DFT results

DFT (PBEsol) gives SnTi2N (P63/mmc, no. 194) a V/N of 14.1 Å³ per atom.

r2SCAN meta-GGA predicts that Bi3Sr2 (Immm, no. 71) has a V/N of 35.7 Å³ per atom. Experimentally, Bi3Sr2 (Pnna) has a volume of 35.03 Å³/atom (diffraction).

PET-OMat-S+D3(BJ) (machine-learned potential) predicts that Cs4CdFeF8 (Cmmm) has a V/N of 20.7 Å³ per atom.

SevenNet-l3i5 (machine-learned potential) predicts that Hg3S2Se (Cc, no. 9) has a V/N of 28.3 Å³ per atom.